DFT results

hybrid DFT (HSE06) predicts that CdGeO3 ilmenite [R-3] has an energy of formation of -1.48 eV/atom.

DFT (r2SCAN) gives La3Y2C [P6_3/mmc] a net moment of 0.10 μB/atom.

hybrid DFT (HSE06) gives Ba2LuBiO6 [Fm-3m] a net moment of 0.00 μB/atom.

DFT-PBEsol gives YbYSn4 [Amm2] a resistivity at 300 K of a square wire 8 nm wide of 25.1 μΩ cm.

G0W0 with spin-orbit coupling gives GaPO4 [I-4] a computed band gap of 8.61 eV. Experimentally, GaPO4 (P3121) has a band gap of 7.1 eV.

PBEsol, harmonic gives ScAuSi [F-43m] (element: Au) a lowest optical phonon at Γ (negative if imaginary) by PBEsol of 220 cm⁻¹, a highest phonon at Γ without the LO shift by PBEsol of 268 cm⁻¹, a lowest phonon among the waves that double the cell (negative if imaginary) by PBEsol of 68 cm⁻¹, a most imaginary phonon (negative, or 0 if there is none) by PBEsol of 0 cm⁻¹, a top of the phonon spectrum by PBEsol of 318 cm⁻¹ and a mean phonon frequency by PBEsol of 200 cm⁻¹.

Boltzmann transport at a constant relaxation time (r2SCAN's bands fitted to HSE06's, without spin-orbit coupling) predicts that Li2MgSiO4 [I-4] (temperature: 300, bands: hse06, doping: 20) has a Seebeck coefficient with 10²⁰ electrons per cm³ at 300 K from the bands alone of -68 μV/K, a conductivity mass with 10²⁰ electrons per cm³ at 300 K of 0.52 mₑ, a complexity factor with 10²⁰ electrons per cm³ at 300 K of 0.9, a peak power factor with electrons at 300 K for 10 fs of 2.9 μW/(cm K²), a peak power factor with electrons at 300 K for 10 fs along the best axis of 3.1 μW/(cm K²) and a ratio of the best axis's peak power factor with electrons at 300 K to the worst axis's at that doping of 1.1.

r2SCAN+U predicts that Li3FeF6 [R3] (remark: the magnetic order is undecided) has a largest atomic moment of 4.07 μB, a magnetisation of 0.00 T and a lead of parallel spins over the best other order of 0.0 meV per magnetic atom.